{"compound": "Ni5CuAu3", "space_group": "Imm2", "method": "MACE-MPA-0 (machine-learned potential)", "average volume per atom [Å3/atom]": 13.5}
{"compound": "RbUAuTe3", "space_group": "Cmcm", "method": "PET-OMat-S (machine-learned potential)", "average volume per atom [Å3/atom]": 35.2}
{"compound": "Ti2FeRuAl4", "space_group": "P-4m2", "method": "AM05", "average volume per atom [Å3/atom]": 13.7}
{"compound": "Fr4RbBr5", "space_group": "Immm", "method": "PET-MAD-S 1.6 (machine-learned potential)", "remark": "doubtful: it relaxed to a cell whose proportions differ from the given one's by over 8%", "average volume per atom [Å3/atom]": 49.2}
{"compound": "CuAgHfP2", "space_group": "Cm", "method": "PET-OMat-S (machine-learned potential)", "average volume per atom [Å3/atom]": 17.3}
{"compound": "Cs2HfBr4ClI", "space_group": "I4mm", "method": "HSE06", "average volume per atom [Å3/atom]": 39.5}
{"compound": "Y2CoZn", "space_group": "Fm-3m", "method": "PBEsol", "average volume per atom [Å3/atom]": 19.6}
{"compound": "NaH3O2", "space_group": "Pbca", "method": "r2SCAN+D3(BJ)", "average volume per atom [Å3/atom]": 8.5}
{"compound": "Ca3SeC3", "space_group": "P-6m2", "method": "PBEsol", "average volume per atom [Å3/atom]": 18.5}
{"compound": "ScPt5Zn4", "space_group": "P4/mmm", "method": "PET-OMat-S (machine-learned potential)", "average volume per atom [Å3/atom]": 15.2}
{"compound": "RuPt4NiSi4", "space_group": "Pm", "method": "r²SCAN", "average volume per atom [Å3/atom]": 14.3}
{"compound": "BaPdGe", "space_group": "P2_13", "method": "r²SCAN", "average volume per atom [Å3/atom]": 26.3}
{"compound": "Mn3Ru2CoAs3", "space_group": "Amm2", "method": "MACE-MPA-0 (machine-learned potential)", "average volume per atom [Å3/atom]": 14.4}
{"compound": "Zr2Ag3", "space_group": "I4/mmm", "method": "r²SCAN", "average volume per atom [Å3/atom]": 19.7}
{"compound": "Bi2Se2Te", "space_group": "R3m", "method": "HSE06+D3", "average volume per atom [Å3/atom]": 30.7, "measured": "Bi2Se2Te (R-3m): volume = 29.43 Å³/atom (diffraction)"}
{"compound": "Hf3Zr2CN4", "space_group": "I4mm", "method": "PET-OMat-S (machine-learned potential)", "average volume per atom [Å3/atom]": 12.0}